{"compound": "InGa3Te4", "space_group": "P3m1", "method": "r²SCAN+rVV10+SOC", "volume per atom [Å³ per atom]": 31.6}
{"compound": "α-MgCl2", "space_group": "R-3m", "system": "at 2 GPa", "method": "PBE+D3(BJ)", "volume per atom [Å³ per atom]": 20.5, "experimental value": "MgCl2 (R-3m) at ambient pressure: volume = 21.88 Å³/atom (diffraction)"}
{"compound": "In3Ga2Sb5", "space_group": "R3m", "method": "MACE-MPA-0 (machine-learned potential)", "remark": "without LO-TO splitting", "highest-frequency Γ mode without LO–TO splitting [cm⁻¹]": 194}
{"compound": "Fe₂MnSi", "space_group": "Fm3̄m, cubic", "method": "SCAN", "volume per atom [Å³ per atom]": 10.5, "experimental value": "volume = 10.92 Å³/atom (diffraction)"}
{"compound": "ordered Sn₀.₂₅Si₀.₇₅", "space_group": "P4̄m2, tetragonal", "system": "+1.5% strain applied along the [110] axis", "method": "GFN1-xTB (tight binding)", "remark": "without LO-TO splitting", "highest-frequency Γ mode without LO–TO splitting [cm⁻¹]": 452}
{"compound": "ordered In₀.₅Ga₀.₅P₀.₂₅Sb₀.₇₅", "space_group": "Amm2, orthorhombic", "system": "+2.4% biaxial strain in (001), no Poisson relaxation", "method": "PBE+D3", "total energy per atom referenced to zero strain [meV atom⁻¹]": 10.12, "avg. in-plane stress (+ = tension) [GPa]": 2.350}
{"compound": "C₂Cr₃Fe₃Ga₂", "space_group": "P4̄m2, tetragonal", "method": "PBE", "formation energy from the elements [eV atom⁻¹]": -0.05}
{"compound": "CoCu₅Sn₂", "space_group": "Pmm2, orthorhombic", "system": "at a pressure of 10 GPa", "method": "r²SCAN", "volume per atom [Å³ per atom]": 12.8}
{"compound": "ordered Ba₀.₅Sr₀.₅ZrO₃", "space_group": "P4/mmm, tetragonal", "system": "+2.4% strain along [001], no Poisson relaxation", "method": "MACE-MPA-0+D3(BJ) (machine-learned potential)", "total energy per atom referenced to zero strain [meV atom⁻¹]": 7.786, "uniaxial stress σ (positive in tension) [GPa]": 6.694}
{"compound": "CoF₆MgRb", "space_group": "Imma, orthorhombic", "method": "r²SCAN", "total magnetic moment per atom [μB per atom]": 0.00}
{"compound": "ordered W₀.₇₅Mo₀.₂₅SSe", "space_group": "Cm, monoclinic", "system": "-1.6% equibiaxial strain in (100)", "method": "PBE0@PBE", "computed smallest direct gap [eV]": 2.386}
{"compound": "CrS₂Tl", "space_group": "R3m, rhombohedral", "method": "PBE", "mass per unit volume [g/cm^3]": 6.035, "nearest-neighbor distance averaged over all atoms [angstrom]": 2.587, "lattice parameter along the a axis [angstrom]": 3.556, "lattice constant c [angstrom]": 24.16, "average nearest-neighbor distance at the 5-coordinate Tl site [angstrom]": 3.220, "experimental value": "a = 3.538, c = 21.92 Å (diffraction)"}
{"compound": "ordered Ba₀.₅Ca₀.₅Mg₂P₂", "space_group": "P2/m, monoclinic", "system": "+2% equibiaxial strain in (100)", "method": "r²SCAN", "harmonic average of the effective mass of holes over crystal directions [m0]": 0.385, "total energy per atom referenced to zero strain [meV atom⁻¹]": 7.249, "avg. in-plane stress (+ = tension) [GPa]": 2.444}
{"compound": "ordered Mg₀.₅Zn₀.₅SiN₂", "space_group": "Pc, monoclinic", "system": "at a pressure of 20 GPa", "method": "PBEsol", "first-shell N bond distance (max.) [angstrom]": 1.724, "relative change in volume ΔV/V0 [%]": -8.312}
{"compound": "S₂Se₂SnZr", "space_group": "P3m1, trigonal", "method": "PBE+D3(BJ)", "electron band mass [m0]": 0.41}
{"compound": "rock-salt ZrN", "space_group": "Fm-3m", "method": "LDA", "mass per unit volume [g/cm^3]": 7.541, "nearest-neighbor distance averaged over all atoms [angstrom]": 2.263, "lattice parameter along the a axis [angstrom]": 4.526, "average nearest-neighbor distance at the 6-coordinate Zr site [angstrom]": 2.263, "experimental value": "density = 7.09 g/cm³ (cubic, 298 K), a = 4.577 Å (fcc)"}